Computed values

Q: What does r2SCAN+rVV10 give for Sr6Co2C6P5N (Pm)?
A: The calculated electronic band gap is 0.59 eV.

Q: What does HSE give for CoAsS (P213)?
A: The calculated electronic band gap is 1.75 eV.
When CoAsS (cobaltite, Pca21) is measured, the band gap is 0.5 eV.

Task: estimate the TM result for a (010)-oriented surface of Zr6C5O (C2/m) (t_film = 14.8 Å).
Answer: calculated electronic band gap 0.00 eV

Q: What does HISS give for SrS3 (Aea2)?
A: The calculated electronic band gap is 2.63 eV.

Q: What does rVV10 give for PdCoSb4 (P21/c)?
A: The calculated electronic band gap is 0.00 eV.

Task: estimate the GGA-PBEsol result for a thin (110)-oriented layer of Mg-Ti-Cu-In compound MgTiCuIn (around 11 angstroms thick, outermost indium swapped out for gallium).
Answer: calculated electronic band gap 0.00 eV

Q: What does optB88-vdW give for the (10-11) surface of IrRh2In4 (R-3m) (3.8 Å film)?
A: The calculated electronic band gap is 0.00 eV.

Task: estimate the sX-LDA result for WSSe (Pnnm).
Answer: calculated electronic band gap 1.19 eV
In the lab, WSSe (P3m1) shows an optical gap of 1.9 eV (film, 1 layer, 0 K, photoluminescence).

Task: estimate the HSE result for a thin (110)-oriented layer of Pt-Pd compound Pt8Pd (~12 Å slab cut parallel to {100} of the cubic parent structure, with Ir occupying the outermost Pt sites).
Answer: calculated electronic band gap 0.00 eV

Task: estimate the MS-PBEl result for a (11-20)-oriented surface of Nb2CSb (R-3m) (t_film = 11.4 Å).
Answer: calculated electronic band gap 0.00 eV

Task: estimate the HSE result for the (11-20) surface of RbTlS (P3m1) (6.4 Å film).
Answer: calculated electronic band gap 2.18 eV

Task: estimate the HISS result for the (110) surface of NbPdGa (I4mm) (6.1 Å film).
Answer: calculated electronic band gap 0.00 eV